With SevenNet-0 (machine-learned potential), we obtain for the (001) surface of Cu2InSn in Pmmn (14.3 Å film) a surface energy of 0.62 J/m².

With r²SCAN, we obtain for the (112̄0) surface of Ti₃VC₂Sb₂ in P3m1 (8.0 Å thick) a work function of 4.15 eV.

Calculations on Nb replacing Mo in VMoSb₄ in Cm (1 out of 6) with HSE yield a substitution energy of -0.99 eV.

Calculations on the (001) surface of CoI₂O₆ in P2₁ (9.3 Å thick) with GGA-PBEsol yield a surface energy of 0.54 J/m².

With r²SCAN, we obtain for MgHf₃Ti₂Ni₆ in Immm a density of 9.465 g/cm³, a mean distance to the nearest neighbour of 2.576 Å, a lattice constant a of 4.344 Å, a lattice constant b of 6.224 Å, a lattice constant c of 13.08 Å and a mean distance from Ti to its 8 nearest neighbours of 2.592 Å.

Calculations on a thin film exposing the (110) face of Mn₂Fe₃Co₂ (around 11 Å in thickness, indices relative to the ordered structure's axes, outermost Co exchanged for Pt) with EV93 yield a net magnetic moment of 1.88 μB per atom.

With GGA-PBEsol, we obtain for FeCo₃Ga₂ in P4/mmm a bulk modulus of 204 GPa.

Calculations on Ag substituting for Sn in SrSnO3 in Imma (12.5% Ag) with GGA-PBEsol yield a calculated widest gap near the Fermi level of 0.920 eV and a calculated gap between filled and empty levels of 0.276 eV. In the lab, undoped SrSnO3 (Pnma) shows a band gap of 4.1 eV.